C$_4$Si$_3$Ti (P3m1) | revPBE | computed band gap E$_g$ 1.12 eV
Ga4Te2SeS, 2D sheet, +2% uniaxial strain along the shortest lattice vector | HSE06@PBE | computed band gap E$_g$ 2.10 eV
Ta3Mo3Si2C4 (P3m1) | GGA-PBE | computed band gap E$_g$ 0.00 eV
boron monophosphide (P-6m2) | rev-vdW-DF2 | computed band gap E$_g$ 0.64 eV [expt.: BP (F-43m): band gap 2.1 eV (indirect)]
CdZn3Se4 (P-43m) | HSE06@PBE | computed band gap E$_g$ 2.02 eV [expt.: CdZn3Se4 (alloy, F-43m): band gap 2.46 eV (film, 15 K, photoluminescence)]
HfSe$_4$V (P4/mmm) | GGA-PBE | computed band gap E$_g$ 0.00 eV
SeTeW, 2D slab, ε = +1% along the shortest lattice translation, zero transverse strain | GGA-PBE | computed band gap E$_g$ 1.38 eV
cubic perovskite BZO, under biaxial strain of +2% in the (111) plane | HSE | computed band gap E$_g$ 4.35 eV [expt.: unstrained BaZrO3 (cubic perovskite, Pm-3m): band gap 5.3 eV]
CrMoN$_2$ (P3m1), +1.5% shear deformation between [11-20] and [0001] | GGA-PBE (remark: doubtful) | computed band gap E$_g$ 0.00 eV
CoNi$_2$Pd (C2/m), +2% uniaxial strain parallel to [100] | r²SCAN | computed band gap E$_g$ 0.00 eV
stishovite (SiO2) (P42/mnm) | LDA | computed band gap E$_g$ 5.58 eV [expt.: optical gap 8.75 eV (single crystal, 290 K, optical absorption threshold)]
PbF2 (Fm-3m) | GW (G0W0 from PBEsol) | computed band gap E$_g$ 6.28 eV [expt.: band gap 5.0 eV (CaF2 type, approximate)]
CdZnSSe (Pmm2), -1% biaxial strain in the (010) plane | HSE06@PBE | computed band gap E$_g$ 1.75 eV [expt.: Cd0.5Zn0.5S0.5Se0.5 (wurtzite, P63mc): band gap 2.43 eV (film, 300 K, optical transmission)]
2H-molybdenum(IV) telluride (P6$_3$/mmc) | GW (G0W0 from PBE) | computed band gap E$_g$ 0.97 eV [expt.: band gap 1.0 eV (2H)]
TaTe$_4$Zr (P2/m), lattice fixed to that of TaPtTe$_4$ | r2SCAN+rVV10 | computed band gap E$_g$ 0.00 eV
cuprous iodide (P3m1) | LDA | computed band gap E$_g$ 1.79 eV [expt.: CuI (F-43m): band gap 3.0 eV]